[DFT (PBE)] SrAlBO4 in P6_3: calculated smallest direct gap = 4.47 eV
[HSE06 hybrid DFT] cubic vacancy-ordered double perovskite rubidium hexaiodostannate: calculated smallest direct gap = 0.69 eV
[HSE06 hybrid DFT] Cu2Mg5F12 in C2/m: calculated smallest direct gap = 3.20 eV
[r2SCAN+U] Cs2KCoF6 in Fm-3m: calculated smallest direct gap = 2.49 eV
[HSE06 hybrid DFT] rubidium hexafluoroniobate (RbNbF6) in Fm-3m: calculated smallest direct gap = 7.77 eV
[DFT (PBE)] Ba2MnCl6 in Fm-3m: calculated smallest direct gap = 1.85 eV
[r2SCANh] LiBaNbSe4 in I222: calculated smallest direct gap = 2.26 eV, density = 4.32 g/cm³
[HSE06 hybrid DFT] KTlF4 in P3_121: calculated smallest direct gap = 4.54 eV, density = 5.43 g/cm³ [experiment: KTlF4 (P31): density = 5.65 g/cm³ (measured density)]
[HSE06 hybrid DFT] YCu3Se3 in R-3: calculated smallest direct gap = 2.06 eV, density = 6.09 g/cm³, energy relative to competing phases = -27 meV/atom [experiment: YCu3Se3 (trigonal, P-3): band gap = 0.88 eV (thermal gap from conductivity), density = 5.8 g/cm³ (X-ray)]
[HSE06 hybrid DFT] lithium orthovanadate (Li3VO4) in I-42m: calculated smallest direct gap = 5.83 eV [experiment: Li3VO4 (Pmn21): optical gap = 3.87 eV (single crystal, UV-visible transmission edge)]
[HSE06 hybrid DFT] PbAuO2 in P-1: calculated smallest direct gap = 1.91 eV
[r2SCAN+rVV10] Mn2CrHf2N5 in Cmc21: calculated smallest direct gap = 0.71 eV
[r2SCAN+rVV10] Na2PtO2 in Immm: calculated smallest direct gap = 2.24 eV
[r2SCAN+U] ferric titanate (Fe2TiO5) in Cc: calculated smallest direct gap = 2.53 eV [experiment: Fe2TiO5 (alloy, Cmcm): smallest direct gap = 2.16 eV (diffuse reflectance)]
[HSE06 hybrid DFT] barium hexafluoroplatinate (BaPtF6) in R-3m: calculated smallest direct gap = 4.96 eV, density = 6.17 g/cm³, energy relative to competing phases = -202 meV/atom
[r2SCAN meta-GGA] CuAu3S2 in C2/c: calculated smallest direct gap = 1.82 eV
[r2SCAN+U] Rb2LiFeMo3O12 in Pnma: calculated smallest direct gap = 2.95 eV
[HSE06 hybrid DFT] SiHS in R-3: calculated smallest direct gap = 4.04 eV
[HSE06 hybrid DFT] Ca3B2O4F4 in C2: calculated smallest direct gap = 7.72 eV
[HSE06 hybrid DFT] RbNiCl3 in P63/mmc: calculated smallest direct gap = 4.43 eV
[HSE06 hybrid DFT] KNa2NbO4 in I-42m: calculated smallest direct gap = 6.15 eV
[r2SCAN+U] yttrium nickelate (YNiO3) in R-3: calculated smallest direct gap = 0.56 eV
[r2SCAN meta-GGA] CaCuHgF7 in R-3: calculated smallest direct gap = 1.75 eV
[HSE06 hybrid DFT] TlLaTe2 in R-3m: calculated smallest direct gap = 2.18 eV
[HSEsol] wurtzite indium antimonide: calculated smallest direct gap = 0.43 eV, density = 5.79 g/cm³, energy relative to competing phases = 9 meV/atom [experiment: InSb (zincblende, F-43m): band gap = 0.17 eV (300 K), density = 5.7751 g/cm³ (300 K)]
[r2SCANh] InHf2SbO8 in P2: calculated smallest direct gap = 4.83 eV, density = 8.27 g/cm³, energy relative to competing phases = 29 meV/atom
[HSEsol] Tl2LuYTe4 in I-42m: calculated smallest direct gap = 1.39 eV, density = 7.40 g/cm³, energy relative to competing phases = 226 meV/atom
[r2SCANh] Be2GeSiN4 in Pm: calculated smallest direct gap = 5.83 eV, density = 4.18 g/cm³, energy relative to competing phases = 12 meV/atom
[HSE06 hybrid DFT] GeNCl in Pca2_1: calculated smallest direct gap = 4.85 eV
[HSE06 hybrid DFT] Li3La3P4 in R-3m: calculated smallest direct gap = 0.82 eV
[HSE06 hybrid DFT] MgZn2P2 in P-3m1: calculated smallest direct gap = 2.19 eV
[r2SCAN meta-GGA] lithium potassium molybdate (KLiMoO4) in P6_3: calculated smallest direct gap = 4.97 eV